First-principles data

Formula; Space group; Case; Method; Bulk modulus [GPa]; expt.
MoTiN2; P3m1; -; PET-MAD-S 1.6 (machine-learned potential); 219; -
B2NP; P-6m2; -; PBE+D3(BJ); 92; -
Ga2InAs3; Imm2; -; GGA-PBE; 56; -
BiPb; Fm-3m; -; PET-OMat-S (machine-learned potential); 45; -
In2TeSe; P63mc; -; r²SCAN+D3(BJ); 24; -
Cu2Pt; Fm-3m; in the PtAl2 lattice; GGA-PBEsol; 87; -
CaH2O2; P-3m1; -; rev-vdW-DF2; 38; bulk modulus 32.2 GPa (single crystal, Brillouin scattering)
ZnMg3Si2O8; Pmc21; -; rigid-ion Morse (force field); 123; -
alarsite (AlAsO4); -; -; GGA-PBEsol; 30; bulk modulus 36 GPa (low-quartz type, single crystal, single-crystal X-ray diffraction in diamond-anvil cell)
MgF2; P42/mnm; in the MnF2 lattice; PET-OMat-S (machine-learned potential); 30; unstrained MgF2 (rutile, P42/mnm): bulk modulus 101.5 GPa (single crystal, 293 K, adiabatic, Hill average from single-crystal constants, ultrasonic pulse)
Al2PAs; P3m1; -; GFN1-xTB (tight binding); 68; -
Au2PdSn3; R-3c; -; GGA-PBEsol; 100; -
rock-salt SnSe; Fm-3m; -; DFT-LDA; 59; SnSe (GeS-type orthorhombic (Phase I), Pnma): bulk modulus 39.8 GPa (powder, 300 K, EOS fit to synchrotron XRD P-V data)
PbTiSr2O6; P4/mmm; -; SevenNet-0 (machine-learned potential); 130; -
PtFe2Mn; P-6m2; -; MACE-MPA-0 (machine-learned potential); 140; -
InAl3N4; I4/mmm; -; GGA-PBEsol; 234; -
Al2In4P3Sb3; P3m1; -; MACE-MPA-0 (machine-learned potential); 54; -
PbSiC2; P3m1; -; PET-MAD-S 1.6 (machine-learned potential); 146; -
Pd2Ni2GeSi; P-6; -; SevenNet-l3i5 (machine-learned potential); 174; -
PbAuYMg; F-43m; -; PET-OMat-S (machine-learned potential); 66; -
Al4P2AsSb; Cm; -; PET-MAD-S 1.6 (machine-learned potential); 67; -
GaInN2; P3m1; -; GGA-PBEsol; 153; -
Al3Ga4As7; R3m; -; GFN1-xTB (tight binding); 61; -
MoTa2GeSi5; Cm; -; PET-OMat-S (machine-learned potential); 177; -